Simulation summary

## (001) RuSbAs surface (space group No. 14)
r2SCAN results
remark: on (001), with the saddle 0.55 eV below the gas
barrier to splitting gaseous H2 in r2SCAN: 0 eV

## SnO (tin monoxide) (space group No. 29)
r2SCAN results
bulk modulus: 13 GPa
experiment: SnO (P4/nmm): bulk modulus 35 GPa (powder, energy-dispersive X-ray diffraction under pressure)

## β′-TaRu
r2SCAN results
net magnetic moment: 0.00 μB/atom

## TaNb8C3P5SBr (space group No. 156)
r2SCAN+D4 results
density: 7.08 g/cm³
energy above competing phases: 38 meV/atom
states at Fermi level: 0.30 per eV per atom

## Ta3MoS6 (space group No. 182)
r2SCAN+D4 results
formation energy: -1.17 eV/atom

## Al3Cr4TiO12 (space group No. 148)
r2SCAN results
volume: 9.3 Å³/atom

## NaCa3CeV3O13 (space group P-1), (010) surface, on: anion
r2SCAN+U results
adsorption energy of H on an anion: -1.05 eV

## Nb2PdSe6 (space group No. 12)
r2SCAN+rVV10 results
bulk modulus: 41 GPa

## Ni3ReTe8 (space group No. 164)
r2SCAN results
net magnetic moment: 0.00 μB/atom

## SrGeSi5N8 (space group No. 8), B_Si defect
derived from HSE06, and from the study of a defect (r2SCAN, against HSE06's band edges) results
distance of the dopant's acceptor level from the nearer band edge: 1.54 eV

## KZr4N5 (space group R-3m)
r2SCAN results
bulk modulus: 171 GPa

## RbPb2BiSe4 (space group No. 166)
r2SCAN+rVV10 results
net magnetic moment: 0.00 μB/atom

## Ti3O (space group Cmmm)
r2SCAN results
bulk modulus: 157 GPa

## ThPt3Al2 (space group No. 191)
r2SCAN results
bulk modulus: 179 GPa

## Zn2SnO2 (space group P2/m)
r2SCAN+rVV10 results
net magnetic moment: 0.00 μB/atom

## CsNi25Sn5Te10 (space group P4/m)
r2SCAN+rVV10 results
remark: the magnetic order is undecided
largest atomic moment: 0.14 μB
magnetisation: 0.04 T
size of the spin polarisation at Fermi level: 6 %
lead of parallel spins over the best other order: 2 meV per magnetic atom

## Ti4WC5 (space group No. 87)
r2SCAN results
theoretical band gap: 0.00 eV

## (001) AcAsSe surface (space group No. 62)
r2SCAN results
ionization energy: 5.25 eV

## Ga5IrSi3O15 (space group No. 2)
HSE06 results
theoretical least direct gap: 3.34 eV
theoretical band gap with spin-orbit coupling: 3.13 eV
density: 5.19 g/cm³
energy above competing phases: 46 meV/atom

## RbK3Cu12Se8 (space group No. 6)
HSE06 results
theoretical band gap: 1.03 eV

## Sc6UO12 (space group No. 148)
HSE06 results
theoretical band gap: 3.92 eV

## (100) Sr3Al2P4 surface (space group No. 15)
r2SCAN results
surface energy: 0.69 J/m2

## Ti3VO6 (space group R-3)
r2SCAN results
formation energy: -3.08 eV/atom

## (10-17) Mg2TiGeO6 surface (space group No. 146)
r2SCAN results
surface energy: 1.27 J/m2